- Fe4CoPd2Ni [I4/mmm, no. 139], (001)-plane biaxial strain: +2.4%: DFT (r2SCAN) atomic volume 13 A^3/atom
- Pd5Co2Sn [I4/mmm]: DFT-LDA DOS near EF (about ±0.2 eV) 1.012 states/eV per atom, spin polarization near the Fermi level -70.69 %, largest on-site spin moment 1.890 Bohr magnetons
- LuMnRh2 [Pmmm]: DFT (PBEsol) DOS near EF (about ±0.4 eV) 0.553 states/eV per atom, largest on-site spin moment 3.658 Bohr magnetons
- C4N5S3 [P-1], at 2 GPa: HSE12s calculated energy band gap 0.0 eV
- Mn2Co3Ga [Cmmm]: DFT (PBEsol) enthalpy of formation -0.1 eV/atom
- CsAu2Br3 [Cmcm]: DFT (PBEsol) wavenumber of the lowest-lying optical phonon at the Brillouin zone centre (negative if imaginary) -41.89 1/cm, average high-frequency dielectric constant 4.861, orientationally averaged refractive index in the long-wavelength limit 2.205
- Ca2CuO3 [Immm], at 20 GPa: MS1 calculated energy band gap 0.0 eV; vs measured: Ca2CuO3 (Immm) at ambient pressure: band gap 1.7 eV (electron spectroscopy)
- VMoFe2As4 [Pm]: HISS calculated energy band gap 0.0 eV
- YNi2Ge2 [P4/nmm]: DFT (r2SCAN) calculated energy band gap 0.0 eV
- C14H12Cl6Si2 [P-1, no. 2]: rVV10 (remark: doubtful: the cell isn't fully relaxed) calculated energy band gap 3.9 eV
- tetragonal strontium tin oxide [I4/mcm, no. 140]: r²SCAN0 onset energy of strong light absorption (abs. coeff. 10/μm) 5.649 eV, reflectance at 589 nm 8.645 %, refractive index at 589 nm 1.833, k (589 nm) 0.000, refractive index at 193 nm 2.060, k (193 nm) 0.246
- Nb2Fe3Co [P63/mmc, no. 194], at p = 8 GPa: MACE-MPA-0 (machine-learned potential) atomic volume 13 A^3/atom
- MnAu4CuGa2 [P4/mmm, no. 123], constrained to the MnRh4CuGa2 lattice: PBEsol+DMFT largest paramagnetic-state d-shell local moment at long times 3.231 Bohr magnetons, max. instantaneous d moment 3.409 Bohr magnetons
- KFeSe2 [C2/c], +1.5% biaxial strain in the (001) plane: DFT (PBEsol) atomic volume 26 A^3/atom
- In5C3N [P63mc, no. 186]: DFT-LDA (remark: doubtful: it includes the strain energy of another functional's geometry) enthalpy of formation 0.8 eV/atom
- Sn2PSe2 [R-3m, no. 166], +1.6% [11-20] uniaxial strain, lateral dimensions fixed: rev-vdW-DF2 DOS near EF (about ±0.2 eV) 0.264 states/eV per atom, strain energy per atom 1.979 meV per atom, uniaxial stress σ (positive in tension) 1.566 GPa